Calculated properties

urea phase I (CH4N2O), at 2 GPa
functional: r²SCAN+D3(BJ)
mean atomic volume: 8.1 Å³ per atom
lab value: CH4N2O (P-421m) at ambient pressure: volume = 9.11 Å³/atom (293 K, diffraction)

C4Cl3CoO4Sn (R3, No. 146)
functional: HSE06+D3
calculated minimum vertical band gap: 4.484 eV

TiZrBi (P4/nmm), on the lattice of ScZrBi
functional: PBEsol+DMFT
max. long-lived d moment (PM state): 0.938 μB
largest instantaneous d-shell magnetic moment: 1.885 μB
effective mass enhancement: 1.713

W2Nb2C3 (C2/m)
functional: rMS-RPBEl
remark: doubtful: it includes the strain energy of another functional's geometry
ΔHf: -0.29 eV per atom

Ga3Sc2 (Immm, No. 71), +1.5% biaxial strain in the (100) plane, other dimensions held
functional: DFT-r2SCAN
mean NN distance: 2.681 angstrom
min. Ga–1NN distance: 2.487 angstrom
maximum first-shell Ga–neighbour separation r_max: 2.553 angstrom

Al2CoNi3 (Pmmm, No. 47), spins parallel
functional: DFT-PBEsol
calculated band gap: 0.00 eV

Ag2Si2Y (I4/mmm, No. 139)
functional: SCAN+rVV10
mean atomic volume: 17.9 Å³ per atom

CaGa4Pt6Sr (P6/mmm, No. 191)
functional: DFT-PBEsol
mean atomic volume: 17.8 Å³ per atom

In3GaAl2As6 (Cm)
functional: TPSS
CBM effective mass: 0.04 m_e

SnS2, sheet, +1% biaxial strain in its plane
functional: PBEsol+D3(BJ)
valence band maximum below the vacuum level: 6.78 eV

Ir4Nb5Pd (P4/mmm, No. 123), +1% uniaxial strain along [001]
functional: DFT-PBEsol
mean atomic volume: 15.7 Å³ per atom

AgCuSnTe3 (P2_1/m, No. 11), +0.8% uniaxial strain along [100]
functional: DFT-r2SCAN
average DOS within approximately ±0.4 eV of the Fermi level: 0.451 states/eV per atom
energy relative to the unstrained structure: 0.234 meV/atom
axial stress under uniaxial loading (tensile positive): 0.391 GPa

Ca2TeF2 (P-3m1), -1.5% biaxial strain in the (11-20) plane
functional: AM05
CBM effective mass: 0.56 m_e

CaRuPb2O6 (R-3), R-3 order with 50% unlike pairs
functional: HISS
net magnetization: 0.20 Bohr magnetons per atom

BaCuSF (P4/nmm)
functional: DFT (LDA)
harmonic mean of the directional hole effective masses: 0.852 m_e

zinc tantalate (C2, No. 5), -2.4% biaxial strain in the (001) plane
functional: DFT-r2SCAN
mean atomic volume: 12.1 Å³ per atom
lab value: unstrained ZnTa2O6 (Pbcn): volume = 11.32 Å³/atom (diffraction)